AlAs, (110) slab, thickness ≈ 12 Å by DFT-r2SCAN => electron affinity χ 4.24 eV
LiSi₂N₃ in Cmc2₁ by DFT-HSE06 => theoretical bandgap energy 6.54 eV; vs experiment: optical gap 6.4 eV (the energy of exciton creation, at an unstated temperature, by diffuse reflectance)
Ga₂AlBi₃ in P3m1, neutral antisite bismuth on the gallium sublattice (site 2 of 2), relative to the pure elements, supercell of 24 atoms by SevenNet-0 (machine-learned potential) => formation energy E_f 0.36 eV
Cu4TiS4 in I-42m, (001) surface, 10.7 Å film by PET-MAD-S 1.6 (machine-learned potential) => surface energy 0.30 J/m²
Rb2MoAgCl6 in Fm-3m, neutral Mo-on-Cl antisite, 30-atom cell by vdW-DF-C09 (remark: doubtful) => total spin magnetic moment of the cell 8 μB, largest single-site spin moment (m_max) 2.546 μB
orthorhombic CsPbBr3 in Pnma, (010) surface, 9.1 Å film by PET-MAD-S 1.6 (machine-learned potential) => surface energy 0.19 J/m²
MoSiC₂ in P3m1, silicon-site gallium (site 2 of 2), on 1 of 8 sublattice sites by DFT-PBEsol => length of lattice vector a 3.123 Å, unit-cell parameter c 10.92 Å, average distance from the dopant site to its 4 nearest neighbors 2.020 Å, change in cell volume per atom 1.148 %
Bi₄SbAs₃Se₆Te₆ in Pm by PET-OMat-S+D3(BJ) (machine-learned potential) => enthalpy of formation -0.21 eV per atom
BaSr₂Sn₃O₉ in P-3m1 by DFT-PBEsol => enthalpy of formation -2.13 eV per atom
(11-20)-oriented MnSb surface in P6₃/mmc, thickness t = 8.0 Å by PET-OMat-S (machine-learned potential) => surface energy 0.89 J/m²
Nb2S3Te in P3m1, neutral Te vacancy, 24-atom cell, from the pure elements by optB88-vdW (remark: doubtful: it includes the strain energy of another functional's geometry) => formation energy E_f 0.75 eV
wurtzite ZnSe in P63mc by PET-OMat-S (machine-learned potential) => enthalpy of formation -0.71 eV per atom; vs experiment: ZnSe (F-43m): formation enthalpy -170 kJ/mol (give or take 0.022, at room temperature, by oxide-melt solution calorimetry)